Computed values

## Co4PdSi5 (space group P4/m, #83)
HSE results
computed band gap: 0.00 eV

## Hg7S3Te4 (space group R3m, #160)
GGA-PBEsol results
E_f: -0.12 eV/atom

## TiV2NbO8 (space group P2/m, #10), at 2.5 GPa
r2SCAN+SOC results
magnetization M: 0.25 μB/atom

## CaSn2Te3 (space group Immm)
DFT-LDA results
bulk modulus B: 49 GPa

## ScSe3 (space group Cmcm, #63), +1.2% [010] uniaxial strain
r2SCAN+D3(BJ) results
longest Sc–neighbour distance in the first coordination sphere: 2.959 Å
avg. transverse strain εT: -0.061 %

## HfCr2C2 (space group R-3m)
MACE-MPA-0 (machine-learned potential) results
elastic tensor component C44: 63.68 GPa
isotropic Poisson ratio (VRH): 0.288
longitudinal sound velocity vl (polycrystalline): 5.996 km/s
polycrystalline transverse sound velocity: 3.272 km/s
elastic Debye temperature θD: 489.5 K

## MnPtBi2O8 (space group Cmmm, #65)
HSE results
magnetization M: 0.30 μB/atom

## BaSiTe3 (space group C2/m, #12)
GGA-PBEsol results
remark: doubtful
average electronic part of the relative permittivity: 10.02
isotropically averaged refractive index n(λ → ∞): 3.165

## SrTaNO2 (space group Pmc21, #26), -1% [010] uniaxial strain
r²SCAN results
computed band gap: 1.51 eV
lab value: unstrained SrTaNO2 (tetragonal perovskite, I4/mcm): band gap 2.1 eV (powder, diffuse reflectance)

## YNbSe4 (space group I41/a, #88)
HSE12s results
computed direct gap Eg,dir: 1.113 eV

## Y2Mn3FeSi4 (space group P-4m2, #115), under +4.5% shear between [001] and [110]
GGA-PBEsol results
D(E) averaged from about 0.2 eV below to about 0.2 eV above EF: 0.495 states/eV per atom
spin polarization around the Fermi energy: -6.81 %
maximum local spin moment: 1.946 μB
strain-induced change in total energy: 8.975 meV atom⁻¹
τ: 4.301 GPa

## Mo2VReTe8 (space group Imm2, #44)
r2SCAN+rVV10 results
longest Re–neighbour distance in the first coordination sphere: 2.693 Å

## Na3CrH6 (space group C2/m, #12)
HSEsol results
maximum local spin moment: 2.975 μB

## ZrV3 (space group P4/nmm, #129)
SevenNet-l3i5 (machine-learned potential) results
atomic volume: 15.8 A^3/atom

## VW3S7Te (space group P3m1)
optB86b-vdW results
magnetization M: 0.07 μB/atom

## lithium orthophosphate (space group I-42m, #121)
OFR2 results
computed band gap: 6.17 eV
lab value: Li3PO4 (Pnma): optical gap 8.37 eV (single crystal, 78 K, optical absorption edge at K = 100 cm-1)